Calculated properties

Calculations on InCu$_{2}$Pd$_{8}$ (#12) with DFT-PBEsol yield a D(E) averaged from about 0.4 eV below to about 0.4 eV above E$_{F}$ of 0.963 states/eV per atom, a modulus of rigidity (Hill average) of 55.90 GPa, a Hill Young's modulus E$_{H}$ of 152.4 GPa, a Hill-averaged Poisson ratio of 0.363, a longitudinal wave speed c$_{L}$ in a polycrystal of 4.765 km s⁻¹ and an isotropic aggregate V$_{S}$ of 2.210 km s⁻¹. With DFT-PBEsol, we obtain for Ti11Sb5 (C2) a D(E) averaged from about 0.4 eV below to about 0.4 eV above E$_{F}$ of 1.065 states/eV per atom. Calculations on TcK$_{2}$F$_{6}$ (#147) with OFR2 (remark: doubtful: the average over energy may be far from the value at the Fermi level itself, and can even change the other way) yield a D(E) averaged from about 0.4 eV below to about 0.4 eV above E$_{F}$ of 0.920 states/eV per atom. With TM, we obtain for $\mathrm{Ru_{Si}}$ (site 1 of 3) in Mg$_{9}$Si$_{5}$ (#176) (substitution level 1/10) a D(E) averaged from about 0.4 eV below to about 0.4 eV above E$_{F}$ of 0.314 states/eV per atom. Calculations on an ultrathin sheet of HfMoSe₈Sn₂ with DFT (r2SCAN) yield a D(E) averaged from about 0.4 eV below to about 0.4 eV above E$_{F}$ of 0.453 states/eV per atom. Calculations on $\mathrm{B_{N}}$ in MnN (#139) (substitution level 1/16) with BEEF-vdW yield a D(E) averaged from about 0.4 eV below to about 0.4 eV above E$_{F}$ of 0.499 states/eV per atom, a near-E$_{F}$ spin polarization of -5.67 %, a total spin magnetic moment of the cell of 0.856 μ_B and a largest single-site spin moment (m$_{max}$) of 3.055 μ_B. With SOGGA, we obtain for Ba2IrO4 (I4/mmm) a D(E) averaged from about 0.4 eV below to about 0.4 eV above E$_{F}$ of 0.494 states/eV per atom. With r²SCAN+rVV10, we obtain for Y$_{2}$MgN (#194) a D(E) averaged from about 0.4 eV below to about 0.4 eV above E$_{F}$ of 0.823 states/eV per atom. Calculations on $\mathrm{Ga_{Sb}}^{×}$ (4-fold site) in GaPd$_{4}$Ba$_{2}$Sb$_{3}$ (#115) (30-site supercell) with hybrid DFT (HSE06) yield a D(E) averaged from about 0.4 eV below to about 0.4 eV above E$_{F}$ of 0.448 states/eV per atom. Calculations on $\mathrm{Si_{Ge}}$ (site 4 of 4) in GaMn$_{6}$ZrGe$_{5}$ (#187) (substitution level 1/15) with DFT (LDA) yield a D(E) averaged from about 0.4 eV below to about 0.4 eV above E$_{F}$ of 0.580 states/eV per atom, a near-E$_{F}$ spin polarization of 14.57 %, a total spin magnetic moment of the cell of 35.95 μ_B and a largest single-site spin moment (m$_{max}$) of 2.307 μ_B. Calculations on InZn$_{4}$Pt$_{3}$La$_{2}$ (#115) with hybrid DFT (HSE06) yield a D(E) averaged from about 0.4 eV below to about 0.4 eV above E$_{F}$ of 0.463 states/eV per atom. Calculations on AlNb$_{8}$ (#69) with LDA (VWN) yield a D(E) averaged from about 0.4 eV below to about 0.4 eV above E$_{F}$ of 1.072 states/eV per atom. With mBEEF, we obtain for Ca5Ir3O12 (P-62m) a D(E) averaged from about 0.4 eV below to about 0.4 eV above E$_{F}$ of 0.499 states/eV per atom. Calculations on $\mathrm{B_{i}}^{×}$ in NbTi$_{4}$HfN$_{6}$ (#6) (24-site supercell) with TASK yield a D(E) averaged from about 0.4 eV below to about 0.4 eV above E$_{F}$ of 0.371 states/eV per atom. Calculations on $\mathrm{Ru_{Si}}$ in NiSi$_{2}$ (#225) (substitution level 1/16) with DFT (r2SCAN) yield a D(E) averaged from about 0.4 eV below to about 0.4 eV above E$_{F}$ of 0.339 states/eV per atom. Calculations on AlNb$_{2}$Sb$_{3}$ (#115) with DFT-PBEsol yield a D(E) averaged from about 0.4 eV below to about 0.4 eV above E$_{F}$ of 0.285 states/eV per atom. Calculations on MoTaSiC$_{3}$ (#156) with r²SCAN+SOC yield a D(E) averaged from about 0.4 eV below to about 0.4 eV above E$_{F}$ of 0.449 states/eV per atom. With HSE03, we obtain for $\mathrm{Al_{Ga}}$ in SnGa$_{2}$La$_{2}$ (#127) (substitution level 1/12) a D(E) averaged from about 0.4 eV below to about 0.4 eV above E$_{F}$ of 0.467 states/eV per atom. With r²SCAN+rVV10, we obtain for CuTi$_{3}$ (#223) a D(E) averaged from about 0.4 eV below to about 0.4 eV above E$_{F}$ of 1.125 states/eV per atom. With DFT-PBEsol, we obtain for Y$_{3}$Mg$_{2}$ (#123) a D(E) averaged from about 0.4 eV below to about 0.4 eV above E$_{F}$ of 1.187 states/eV per atom. Calculations on $\mathrm{Na_{Ta}}$ in C40 TaGe$_{2}$ (doped with 11.1% sodium) with DFT-PBEsol yield a D(E) averaged from about 0.4 eV below to about 0.4 eV above E$_{F}$ of 0.320 states/eV per atom. Calculations on AlFeCo$_{2}$ (#139) with hybrid DFT (HSE06) yield a D(E) averaged from about 0.4 eV below to about 0.4 eV above E$_{F}$ of 0.485 states/eV per atom, a near-E$_{F}$ spin polarization of -42.58 % and a largest single-site spin moment (m$_{max}$) of 3.170 μ_B. As measured, CoFe0.5Al0.5 (Pm-3m) has an ordered moment of 2.68 μB (film, 10 nm, for Fe, 300 K, XMCD sum rules). With rVV10, we obtain for ordered V$_{3}$Sn$_{0.5}$Ge$_{0.5}$ (#200) a D(E) averaged from about 0.4 eV below to about 0.4 eV above E$_{F}$ of 1.336 states/eV per atom. Calculations on Co$_{6}$Hf$_{3}$B$_{3}$Si$_{2}$Ge (#42) with TM yield a D(E) averaged from about 0.4 eV below to about 0.4 eV above E$_{F}$ of 0.475 states/eV per atom.